Calculated properties

* Sn2In7 (P-31m), +0.8% equibiaxial strain in (11-20): DFT-r2SCAN lattice constant a 5.885 Å, lattice constant c 8.093 Å, density 7.175 g/cm³, mean distance to the nearest neighbour 3.324 Å, shortest distance from Sn to its first shell of neighbours 3.323 Å, longest distance from Sn to its first shell of neighbours 3.420 Å
* Al4P2AsSb (Pmm2), at 0.5 GPa: DFT-r2SCAN lattice constant a 4.018 Å, lattice constant b 8.046 Å, lattice constant c 5.678 Å, density 3.316 g/cm³, mean distance to the nearest neighbour 2.431 Å, shortest distance from As to its first shell of neighbours 2.432 Å
* CuCoWTi (Pmmm): DFT-r2SCAN lattice constant a 3.565 Å, lattice constant b 3.754 Å, lattice constant c 3.933 Å, density 11.18 g/cm³, mean distance to the nearest neighbour 2.588 Å, mean distance from Cu to its 12 nearest neighbours 2.654 Å
* Ga3InTe2S2 (P3m1): r2SCAN+D3(BJ) lattice constant a 3.892 Å, lattice constant c 16.41 Å, density 4.964 g/cm³, mean distance to the nearest neighbour 2.515 Å, shortest distance from S to its first shell of neighbours 2.426 Å, longest distance from S to its first shell of neighbours 2.429 Å
* Zn6S2TeSe3 (P1): DFT-r2SCAN lattice constant a 6.909 Å, lattice constant b 6.917 Å, lattice constant c 6.917 Å, density 5.048 g/cm³, mean distance to the nearest neighbour 2.393 Å, shortest distance from Te to its first shell of neighbours 2.592 Å
* Au3RbSe2 (P-3m1): DFT-HSE06 lattice constant a 6.259 Å, density 7.224 g/cm³, mean distance to the nearest neighbour 2.676 Å [measured: a = 6.112 Å (single crystal, single-crystal diffraction)]
* Pb2O3 (P21/c), at 12 GPa: DFT-r2SCAN lattice constant a 7.324 Å, lattice constant b 5.515 Å, lattice constant c 7.576 Å, density 10.92 g/cm³, mean distance to the nearest neighbour 2.143 Å, shortest distance from Pb to its first shell of neighbours 2.073 Å [measured: Pb2O3 (monoclinic, P21/c) at ambient pressure: density = 10.05 g/cm³]
* Al3InP2As2 (Amm2): DFT-HSE06 lattice constant a 4.010 Å, lattice constant b 8.048 Å, lattice constant c 11.36 Å, density 3.691 g/cm³, mean distance to the nearest neighbour 2.430 Å, mean distance from As to its 4 nearest neighbours 2.490 Å
* In4B2P3As3 (P3m1), at 4 GPa: DFT-r2SCAN lattice constant a 3.871 Å, lattice constant c 19.55 Å, density 5.227 g/cm³, mean distance to the nearest neighbour 2.274 Å, mean distance from the B site to its 4 nearest neighbours 2.215 Å
* In3AgAs2S2 (P-4m2), at 1.5 GPa: DFT-HSE06 lattice constant a 4.190 Å, lattice constant c 11.84 Å, density 5.323 g/cm³, mean distance to the nearest neighbour 2.548 Å, shortest distance from In to its first shell of neighbours 2.508 Å, longest distance from In to its first shell of neighbours 2.603 Å
* Ni2CuZn4 (I4/mmm): DFT-r2SCAN lattice constant a 5.778 Å, lattice constant c 5.503 Å, density 7.998 g/cm³, mean distance to the nearest neighbour 2.463 Å
* chalcopyrite AlAgS2 (I-42d), -2% strain applied along the [001] axis: DFT-r2SCAN lattice constant a 5.776 Å, lattice constant c 10.14 Å, density 3.908 g/cm³, mean distance to the nearest neighbour 2.334 Å, shortest distance from S to its first shell of neighbours 2.256 Å, longest distance from S to its first shell of neighbours 2.569 Å [measured: unstrained AlAgS2 (chalcopyrite, I-42d): a = 5.707, c = 10.28 Å (298 K), density = 3.94 g/cm³]
* Ti2CaN3 (Immm): DFT-r2SCAN lattice constant a 3.327 Å, lattice constant b 4.155 Å, lattice constant c 10.29 Å, density 4.153 g/cm³, mean distance to the nearest neighbour 2.080 Å
* Bi3Zn4Ba2P (C222): DFT-r2SCAN lattice constant a 7.162 Å, lattice constant b 10.51 Å, lattice constant c 7.002 Å, density 7.527 g/cm³, mean distance to the nearest neighbour 2.849 Å, shortest distance from P to its first shell of neighbours 2.585 Å
* eta-Mn3N2 (I4/mmm), -0.8% uniaxial strain along [001]: DFT-r2SCAN lattice constant a 2.966 Å, lattice constant c 11.96 Å, density 6.086 g/cm³, mean distance to the nearest neighbour 1.983 Å, shortest distance from N to its first shell of neighbours 1.922 Å, longest distance from N to its first shell of neighbours 2.098 Å [measured: unstrained Mn3N2 (tetragonal, I4/mmm): a = 2.974, c = 12.126 Å]
* AlIn3As2Sb2 (Fmm2): DFT-r2SCAN lattice constant a 8.784 Å, lattice constant b 8.833 Å, lattice constant c 12.45 Å, density 5.257 g/cm³, mean distance to the nearest neighbour 2.607 Å